Computed values

| crystal | space group | case | method | result | experimental value |
|---|---|---|---|---|---|
| CuAu | I4_1/amd | - | MS0 | average DOS within approximately ±0.2 eV of the Fermi level 0.294 states/eV per atom; average vF 10.30 10⁵ m/s | - |
| α-SnS | Pnma | at 1.5 GPa | PBEsol | V/N 22.7 A^3/atom | SnS (Pnma) at ambient pressure: volume = 24.31 Å³/atom (diffraction) |